AgLaOTe (space group P3m1) was studied in PBEsol (remark: without LO-TO splitting), where its top zone-centre optical mode equals 336 1/cm.
TiZrCaSrO6 (space group P-421m) was studied in rigid-ion Morse (force field), where its atomic volume equals 12.7 Å³ per atom.
AlGa2InO6 (space group R3) (under uniaxial strain of +1.5% in the [0001] direction, other dimensions fixed) was studied in SevenNet-0 (machine-learned potential), where its strain energy per atom equals 1.988 meV atom⁻¹ and its applied uniaxial stress (σ > 0 for tension) equals 4.048 GPa.
Al3La3N2O6 (space group Cm) (uniaxial [001] strain of +2.4%) was studied in PET-OMat-S (machine-learned potential), where its atomic volume equals 15.5 Å³ per atom.
Experiment gives BeTe (zinc blende, F-43m) a band gap of 2.8 eV (300 K, indirect, optical reflection). wurtzite BeTe was studied in HSE06, where its calculated VBM–CBM gap equals 2.88 eV.
Within PBEsol, ordered Cd0.5Zn0.5S (space group Pm) ((001) biaxial strain, ε = -0.75%) is found to have an electron band mass of 0.14 m₀.
In experiments on CdSe (P63mc), the band gap is 1.74 eV (hexagonal). hexagonal CdSe was studied in HSEsol, where its calculated VBM–CBM gap equals 1.60 eV.
Within PBE, BaSr2P2O8 (space group R-3m) (+4.5% biaxial strain in the (0001) plane) is found to have an atomic volume of 14.8 Å³ per atom.
Within PBE+D3(BJ), Hf3NbS8 (space group P2/m) (+1.5% uniaxial strain along [010]) is found to have a calculated VBM–CBM gap of 0.00 eV.
Within PET-OMAD-S (machine-learned potential), AuRhGe2 (space group Pmn21) (remark: without LO-TO splitting) is found to have a top zone-centre optical mode of 245 1/cm.
When CoSi2 (Fm-3m) is measured, the volume is 12.87 Å³/atom (diffraction). CoSi2 (space group I4/mmm) was studied in SevenNet-l3i5 (machine-learned potential) (remark: doubtful: it relaxed to a cell whose proportions differ from the given one's by over 8%), where its atomic volume equals 11.4 Å³ per atom.
Within r²SCAN+D3(BJ), LiSiH3O3 (space group Pna21) is found to have a directionally averaged hole effective mass (harmonic mean) of 3.003 m₀.